With PBE, we obtain for gallium replacing aluminum in hexagonal Al₃Zr₁₀Sb₃ (space group P-62m) (site fraction 1/6) a near-Fermi-level density of states (DOS, window half-width ≈ 0.4 eV) of 0.660 states/eV per atom.
Calculations on bismuth replacing tungsten (next to 3 S and 3 Se) in trigonal ordered WS₀.₅Se₁.₅ (space group P3m1) (site fraction 1/8) with r2SCAN+D3(BJ) yield a substitutional energy of 5.3 eV.
With r²SCAN, we obtain for lead replacing tantalum in trigonal ordered Ta₀.₅Nb₀.₅C (space group P3m1) (site fraction 1/9) (remark: doubtful: it includes the strain energy of another functional's geometry) a substitutional energy of 4.1 eV.
With rev-vdW-DF2, we obtain for tetragonal ordered In₀.₅Al₀.₅N (space group I-42d) (remark: doubtful: it includes the strain energy of another functional's geometry) a formation energy from the elements of -0.8 eV per atom.
Calculations on a (11-20) slab of trigonal AlGa₂P₂As (space group P3m1) (3.9 Å thick film) with HSE06@PBE yield a computed band gap of 2.6 eV.
With r²SCAN, we obtain for cubic HoS (space group Fm-3m) an average volume per atom of 21 Å³/atom. As measured, it has a volume of 20.10 Å³/atom (diffraction).
With HSE06@PBE, we obtain for a (11-20) slab of trigonal ordered Mg₀.₅Cd₀.₅S (space group P3m1) (12.2 Å thick film) a computed Eg (direct) of 3.249 eV.
With PBEsol, we obtain for orthorhombic ScLaO₃ (space group Pnma) a computed largest Eg near the Fermi energy of 3.928 eV and a computed E_gap (HOMO-LUMO) of 3.928 eV. When ScLaO3 (Pnma) is measured, the band gap is 6.0 eV (onset of optical conductivity).